Computed values

SevenNet-l3i5+D3(BJ) (machine-learned potential) run on PbSiS₄ in P4̄m2 finished: mean atomic volume = 22.8 A^3/atom
Stillinger-Weber (force field) run on ordered ZnS₀.₅Se₀.₅ in R3m finished: mean atomic volume = 21.4 A^3/atom
r²SCAN run on TiN finished: mean atomic volume = 9.5 A^3/atom; vs expt.: volume 9.51 Å³/atom (diffraction)
PBE+U run on Cr₃CoO₇ in R3̄ finished: mean atomic volume = 11.4 A^3/atom
rVV10 run on NbSiC₂ in P6₃mc, under 16 GPa pressure finished: mean atomic volume = 11.7 A^3/atom
PBE run on MgTa₃ in Pm3̄n finished: mean atomic volume = 18.5 A^3/atom
MACE-MPA-0 (machine-learned potential) run on NiAuCaP₂ in I4̄m2 finished: mean atomic volume = 16.8 A^3/atom
PET-OMAD-S (machine-learned potential) run on SnInLa₄Si₄ in P4/m, under 3 GPa pressure finished: mean atomic volume = 23.2 A^3/atom
PET-MAD-S 1.6 (machine-learned potential) run on ordered Sc₀.₅In₀.₅N in C2/m finished: mean atomic volume = 12.0 A^3/atom
SCAN run on MnIr in P4/mmm, biaxially strained by +2.4% in the (001) plane finished: mean atomic volume = 13.2 A^3/atom; vs expt.: unstrained MnIr (P4/mmm): volume 13.53 Å³/atom (diffraction)
PBE run on Nb₂Zr₂HfN₅ in R3m, uniaxial strain ε = -1% along [0001] finished: mean atomic volume = 11.5 A^3/atom
PBEsol run on ordered Al₀.₅Ga₀.₅As in P3m1 finished: mean atomic volume = 22.8 A^3/atom
PBE run on Ba2ZrTiO6 in Pmm2, at 2 GPa finished: mean atomic volume = 14.1 A^3/atom
PET-OMat-S (machine-learned potential) run on AlGa₅P₃As₃ in Cm, uniaxial strain ε = -2% along [100] finished: mean atomic volume = 22.1 A^3/atom
PBEsol run on HfMn6Ga6 in P6/mmm finished: mean atomic volume = 13.4 A^3/atom
r²SCAN run on Ti₃Ca₂BaO₉ in Cmmm finished: mean atomic volume = 11.9 A^3/atom
CHGNet 0.3.0 (machine-learned potential) run on NiAs-type NbS, biaxially strained by +1% in the (0001) plane finished: mean atomic volume = 15.9 A^3/atom; vs expt.: unstrained NbS (P63/mmc): volume 15.42 Å³/atom (diffraction)
LDA run on GaInPAs in Pm, biaxially strained by -1.5% in the (100) plane finished: mean atomic volume = 23.0 A^3/atom
SevenNet-0 (machine-learned potential) run on Zn₆S₄SeTe in P3m1 finished: mean atomic volume = 22.2 A^3/atom
PBEsol run on PbTi2SiO8 in P3m1 finished: mean atomic volume = 24.2 A^3/atom
PBE run on ordered Sc₀.₈₇₅In₀.₁₂₅N in C2/m finished: mean atomic volume = 11.7 A^3/atom
LDA run on GeSc₄Te₇ in P3̄m1 finished: mean atomic volume = 27.6 A^3/atom
PBE run on CrLi₂O₃ in Cc finished: mean atomic volume = 8.4 A^3/atom
PET-MAD-S 1.6+D3(BJ) (machine-learned potential) run on CdHgSeTe in R3m finished: mean atomic volume = 31.7 A^3/atom